Calculated properties

triclinic As2In6NPSb2 in P1, no. 1 was studied in PBE, where its mean atomic volume equals 28 Å3/atom.
Ge5Sn in P3m1 was studied in PBEsol, where its mean atomic volume equals 25 Å3/atom.
Within WC, tetragonal As4Cd2GeSi in I-4, no. 82 is found to have a mean atomic volume of 24 Å3/atom.
Within rigid-ion Morse (force field), hexagonal GeO2 is found to have a mean atomic volume of 17 Å3/atom. In the lab, it shows a volume of 13.53 Å³/atom (diffraction).
monoclinic GaIn2N6Sc3 in C2/m, no. 12 was studied in MACE-MPA-0 (machine-learned potential), where its mean atomic volume equals 12 Å3/atom.
Sr2TiZrO6 in P4/mmm was studied in rigid-ion Morse (force field), where its mean atomic volume equals 13 Å3/atom.
Within PBE, ZnO in F-43m is found to have a mean atomic volume of 12 Å3/atom. Measurements on ZnO (P63mc) find a volume of 11.90 Å³/atom (298 K, diffraction).
Within PBE, orthorhombic AlIn2N4Y in Pmm2, no. 25 is found to have a mean atomic volume of 13 Å3/atom.
Within PBE, TiO2(B) in C2/m is found to have a mean atomic volume of 12 Å3/atom. As measured, TiO2 (P42/mnm) has a volume of 10.40 Å³/atom (diffraction).
Within PBE, monoclinic AlO3Sc in C2/m, no. 12 is found to have a mean atomic volume of 12 Å3/atom. Measurements on AlO3Sc (Pnma) find a volume of 9.30 Å³/atom (283 K, diffraction).
Within LDA, rhombohedral BiSSe2Y in R3m, no. 160 is found to have a mean atomic volume of 26 Å3/atom.
Within PBEsol, NaCl-type CHf (remark: doubtful) is found to have a mean atomic volume of 12 Å3/atom.
Within PBE, tetragonal ordered HgSe0.5S0.5 in P-4m2, no. 115 is found to have a mean atomic volume of 29 Å3/atom.
Within MACE-MPA-0 (machine-learned potential), beta-Sn in I4_1/amd, no. 141 is found to have a mean atomic volume of 28 Å3/atom. In the lab, it shows a volume of 27.06 Å³/atom (298 K, diffraction).
triclinic GeN8Si2SnZn4 in P1, no. 1 was studied in PET-OMat-S (machine-learned potential), where its mean atomic volume equals 12 Å3/atom.
HgPSe3 in C2/c was studied in PBE+D3(BJ), where its mean atomic volume equals 25 Å3/atom. When it is measured, the volume is 25.06 Å³/atom (diffraction).
hexagonal Cl3FeRb in P6_3/mmc, no. 194 was studied in PET-OMat-S (machine-learned potential), where its mean atomic volume equals 27 Å3/atom.
Within r2SCAN+rVV10, monoclinic InO4Ta is found to have a mean atomic volume of 12 Å3/atom. Experiment gives it a volume of 11.98 Å³/atom (diffraction).
Within PET-OMat-S (machine-learned potential), Sn2Si4C5Ge in Cm is found to have a mean atomic volume of 14 Å3/atom.
fcc Ti was studied in MEAM (force field), where its mean atomic volume equals 18 Å3/atom. Measurements on Ti (P63/mmc) find a volume of 17.66 Å³/atom (diffraction).
Within SevenNet-0 (machine-learned potential), body-centered cubic Nb is found to have a mean atomic volume of 18 Å3/atom. As measured, Nb (Im-3m) has a volume of 18.07 Å³/atom (diffraction).
Within PBE, In4GaP2As3 in Imm2 is found to have a mean atomic volume of 27 Å3/atom.
Within MACE-MPA-0 (machine-learned potential), hexagonal Mo3N4V in P6_3/mmc, no. 194 is found to have a mean atomic volume of 10 Å3/atom.
Within r2SCAN, monoclinic Ge2Ni3Si3Ti4 in C2, no. 5 is found to have a mean atomic volume of 14 Å3/atom.
Within SevenNet-l3i5 (machine-learned potential), TaNb2Co3Ge2Si in Amm2 is found to have a mean atomic volume of 14 Å3/atom.
Within MACE-MPA-0 (machine-learned potential), VO2 in Pnma (remark: doubtful: it relaxed to a cell whose proportions differ from the given one's by over 8%) is found to have a mean atomic volume of 17 Å3/atom. Experimentally, VO2 (P21/c) has a volume of 9.79 Å³/atom (diffraction).
monoclinic Mo2S5Se3W2 in Cm, no. 8 was studied in r2SCAN+D3(BJ), where its mean atomic volume equals 19 Å3/atom.
Sr2MgB2O6 in C2/m was studied in MACE-MPA-0+D3(BJ) (machine-learned potential), where its mean atomic volume equals 11 Å3/atom. Experimentally, it has a volume of 11.35 Å³/atom (113 K, diffraction).
L10 NiPd was studied in r2SCAN, where its mean atomic volume equals 13 Å3/atom.
Within MACE-MPA-0 (machine-learned potential), ferroelectric orthorhombic HfO2 is found to have a mean atomic volume of 11 Å3/atom. As measured, HfO2 (P21/c) has a volume of 11.53 Å³/atom (diffraction).
Within PET-OMat-S (machine-learned potential), orthorhombic ordered InP0.4As0.6 in Imm2, no. 44 is found to have a mean atomic volume of 28 Å3/atom.
triclinic GaIn3S4Se2 in P1, no. 1 was studied in LDA, where its mean atomic volume equals 22 Å3/atom.